Task: estimate the r2SCAN+D4 result for a 2D sheet of aluminium thiophosphate (AlPS₄) (#12) (2 layers).
Answer: electron affinity (EA) 3.85 eV

Experimentally, undoped CuGaO2 (R-3m) has a band gap of 2.55 eV (powder, optical absorption).
Q: What does HSE06 hybrid DFT give for Au substituting for Ga in delafossite CuGaO2 (R-3m) (25% Au)?
A: The calculated largest E_g near the Fermi energy is 1.730 eV and the calculated energy gap between occupied and unoccupied states is 1.730 eV.

Task: estimate the HSE06 hybrid DFT result for BaYPt₂P₂ (#164) (remark: doubtful: it includes the strain energy of another functional's geometry).
Answer: ΔH_f -1.39 eV/atom

Q: What does HSE06 hybrid DFT give for a (101)-oriented surface of iron diindium tetraselenide (FeIn₂Se₄) (#121) (5.1 Å film)?
A: The maximum site-projected spin moment is 3.525 μB.

Q: What does HSE06 hybrid DFT give for the CdZn₂Se₃(010) surface (#9) (18.4 Å film)?
A: The electron affinity (EA) is 3.98 eV.

Q: What does SevenNet-l3i5 (machine-learned potential) give for Al substituting for Zn (next to 4 Te) in Cd2Zn2STe3 (Pm) (1 in 8)?
A: The substitution energy is -0.21 eV.

Task: estimate the r2SCAN meta-GGA result for a substitutional P impurity at the Te site (site 2 of 2) in Cu₂CdSnSeTe₃ (#8) (16.7% P).
Answer: a 8.517 Å, b-axis length 8.605 Å, unit-cell edge length c 7.327 Å, mean dopant–neighbour distance over the 4 closest atoms 2.376 Å and lattice volume change on a per-atom basis -4.538 %

Task: estimate the DFT (PBEsol) result for a (11-20) film of Mo2C (about 10 Å thick, with Ti for the outermost Mo).
Answer: work function φ 3.07 eV